Compound & Symmetry & Case & Functional & Remark & Result & observed \\
\hline
tetragonal BaSe$_2$S (100) & P$\bar{4}$2$_1$m & 14.1 Å film & HSE06 & - & E$_{surf}$ 0.32 J/m² & - \\
tetragonal CuGaSe$_2$ & I$\bar{4}$2m & - & HSE06 & doubtful: two programs disagree under PBEsol & length of lattice vector c 12.79 angstrom & - \\
tetragonal ordered Cd$_{0.8}$Zn$_{0.2}$Te & I$\bar{4}$ & - & HSE06 & - & theoretical largest E$_g$ near the Fermi energy 1.736 eV; theoretical energy gap between occupied and unoccupied states 1.736 eV & Cd0.8Zn0.2Te (alloy, F-43m): band gap = 1.57 eV (300 K, optical transmission cut-on) \\
TiSn$_2$TaS$_8$ & - & sheet & r2SCAN+SOC & - & N(E) within ~0.4 eV of E$_F$ 0.219 states/eV per atom & - \\